crystal  symmetry  system  theory  remark  result  experiment
ordered Ni₃Ga₀.₅Al₀.₅  P4/mmm  P = 1.5 GPa  PET-OMat-S (machine-learned potential)  -  mean atomic volume 11.2 Å³/atom  -
lead silicide PbSi₂  C2/m  -1.6% equibiaxial strain in (001)  PET-OMat-S (machine-learned potential)  -  mean atomic volume 25.9 Å³/atom  -
ScNbO4  P-4m2  -  DFT-PBEsol  -  hole conductivity effective mass (directional harmonic mean) 1.404 mₑ  -
Ni₃Cu₃Sn₂ intermetallic  Amm2  -2.4% equibiaxial strain in (100)  DFT-PBE  -  distance from Ni to its farthest first-shell neighbor 2.751 angstrom; strain along the (100) plane normal 2.241 %  -
CaCO₃  Pnma  +1.6% equibiaxial strain in (001)  DFT (r2SCAN)  -  ΔE vs. the undeformed cell 1.575 meV atom⁻¹; direction-averaged in-plane stress σ_ip (positive for tension) 1.407 GPa  -
platinum nickel silicide Pt₃NiSi₄  Cmc2₁  -1% equibiaxial strain in (001)  SevenNet-0 (machine-learned potential)  -  mean atomic volume 14.6 Å³/atom  -
potassium bismuth hafnium oxide KBiHf₂O₆  I-42m  -  DFT (r2SCAN)  doubtful  hole conductivity effective mass (directional harmonic mean) 2.453 mₑ  -
diaspore (HAlO2)  Pnma  -  r²SCAN+D3(BJ)  doubtful: it includes the strain energy of another functional's geometry  E_f -2.58 eV per atom  formation enthalpy -2000 kJ/mol for Al2O3(H2O) (diaspore, 298 K)
ReO3-type WO₃  -  +2.4% equibiaxial strain in (001)  DFT (r2SCAN)  -  ΔE vs. the undeformed cell 31.40 meV atom⁻¹; direction-averaged in-plane stress σ_ip (positive for tension) 14.69 GPa  -
PbZnSeTe  R3m  -  DFT-PBEsol  -  E_f -0.32 eV per atom  -
Na5Cl4Br  I4/mmm  -  DFT (r2SCAN)  -  calculated band gap 5.56 eV  -
cotunnite-type SrH2  Pnma  -3.6% biaxial strain in the (001) plane, other dimensions held  RPBE  -  calculated direct gap E_g,dir 3.960 eV  -
ZrSiC₂  P3m1  -  SCAN  doubtful  hole conductivity effective mass (directional harmonic mean) 0.426 mₑ  -
copper silver bromide CuAgBr₂  R3m  -2% axial strain in the [0001] direction  PET-OMat-S (machine-learned potential)  -  mean atomic volume 26.7 Å³/atom  -
beta-Si₃N₄  -  -  SevenNet-l3i5 (machine-learned potential)  -  E_f -1.14 eV per atom  formation enthalpy -828 kJ/mol, or -1.226 eV/atom (powder, 298.15 K, fluorine combustion calorimetry)
monoclinic Ga₂S₃  Cc  -  hybrid DFT (HSE06)  -  calculated direct gap E_g,dir 3.023 eV  band gap 2.8 eV